formula  symmetry  system  method  remark  result  lab value
triclinic FePO$_4$  #2  neutral Li interstitial, 36-atom cell, chemical potentials of the pure elements  r2SCAN  -  E$_f$ -2.59 eV  -
RuCoGa2  Fm-3m  (110) surface, 10.3 Å film  LDA  -  surface formation energy 2.06 J/m^2  -
monoclinic Li$_2$MoOF$_5$  #8  -  r2SCAN  doubtful: differences from other cells or methods may come from unequal k-meshes, smearings or other settings  largest local magnetic moment (spin contribution) 0.537 Bohr magnetons  -
rhombohedral Y$_2$NiZnO$_6$  #148  (11$\bar{2}$0)-oriented surface, 8.1 Å thick film  r²SCAN+rVV10  -  surface formation energy 1.58 J/m^2  -
monoclinic K$_3$BP$_2$  #15  (1 1 0)-oriented surface, 12.3 Å thick film  LDA  -  electron affinity χ 1.79 eV  -
BaSrIn4O8  Pm  -  LDA  -  average electron effective mass 0.30 m₀  -
diamond (C)  -  substitutional Cl impurity, 1 in every 54 substituted  SCAN  -  calculated largest gap near E$_F$ 1.276 eV; calculated energy gap between occupied and unoccupied states 0.000 eV  undoped C (diamond, Fd-3m): band gap 5.5 eV
tetragonal Sr$_3$Ca$_4$Zn  #123  (1 1 0)-oriented surface, 11.0 Å thick film  LDA  -  DOS within ~0.2 eV of E$_F$ 1.054 states/eV per atom  -
triclinic Pt$_3$Pd$_7$  #2  Ag-for-Pd substitution (site 1 of 4), 1 in every 21 substituted  r²SCAN+SOC  -  DOS within ~0.4 eV of E$_F$ 1.429 states/eV per atom  -
trigonal Zr$_4$Sn$_2$CN  #164  -  PBEsol  -  DOS within ~0.4 eV of E$_F$ 0.404 states/eV per atom  -
orthorhombic IrGe  #62  -  PET-OMAD-S (machine-learned potential)  -  enthalpy of formation -0.34 eV per atom  formation enthalpy -66.21 kJ/mol (direct synthesis calorimetry)
monoclinic Mg$_3$Cd$_3$S$_4$Te$_2$  #8  Zn-for-Mg substitution (site 1 of 3), 1 in every 9 substituted  HSE06  -  calculated largest gap near E$_F$ 1.589 eV; calculated energy gap between occupied and unoccupied states 1.589 eV  -
monoclinic MgCd$_3$S$_2$Te$_2$  #8  (0 1 0)-oriented surface, 4.3 Å thick film  r2SCAN  -  surface formation energy 0.31 J/m^2  -
hexagonal CoMoP$_2$  #194  neutral Co-on-P antisite, 32 atoms per supercell  r²SCAN+rVV10  -  DOS within ~0.4 eV of E$_F$ 0.406 states/eV per atom; spin polarization near the Fermi level -4.70 %; total magnetization of the cell 3.477 Bohr magnetons; largest local magnetic moment (spin contribution) 2.147 Bohr magnetons  -
rhombohedral RbCaCl$_3$  #161  neutral Ca-on-Rb antisite, 40 atoms per supercell  r2SCAN  -  mean radial shift ⟨Δr⟩ of the defect's first neighbours (negative if inward) -0.334 angstrom; maximum displacement of a host atom from its unrelaxed position 0.509 angstrom  -
orthorhombic Ga$_7$P$_3$As$_3$Sb  #44  Sn-for-As substitution (site 2 of 3), 1 in every 6 substituted  HSE06  -  calculated largest gap near E$_F$ 0.743 eV; calculated energy gap between occupied and unoccupied states 0.000 eV  -